Crystal, Symmetry, Case, Method, Remark, Atomic volume [A^3/atom], lab value
NaUS4, #166, -, MS-PBEl, -, 23.9, -
Ti3Pt, Pm-3m, -, r2SCAN, -, 16.2, Ti3Pt (Pm-3n): volume = 15.91 Å³/atom (diffraction)
InAl4N4As, #82, -, PET-OMAD-S+D3(BJ) (machine-learned potential), -, 13.0, -
Sc3IrZn2, I4/mmm, I4/mmm order with 67% unlike pairs, PET-OMat-S (machine-learned potential), -, 18.0, -
GaAlSb2, #160, -, r2SCAN, -, 29.2, -
Cu3Pb3Se5Te, #156, -, PBEsol, -, 22.1, -
V3Pd7, #12, spin-paired calculation, PBEsol, -, 14.0, -
Ag2SiS3, #14, -, PBEsol, -, 20.5, -
Y2MnAl4Ge2, #139, -, PBEsol, -, 18.4, -
TiCo4Cu, #216, -, r²SCAN-L, doubtful, 12.0, -
CsCl-type ScAu, -, -, PBEsol, -, 18.9, volume = 19.14 Å³/atom (diffraction)
TaHg3, P-6m2, -, TM, -, 20.0, -
CABB, #225, +2% equibiaxial strain in (111), CHGNet 0.3.0 (machine-learned potential), -, 38.2, -
V4Pd3Pt, #42, -, r2SCAN, -, 14.0, -
Ti2CrIr2CuGa2, #115, -, SevenNet-l3i5 (machine-learned potential), -, 14.0, -
Ag4Sn3Se8, #166, -1.6% equibiaxial strain in (11-20), MACE-MPA-0 (machine-learned potential), -, 25.5, -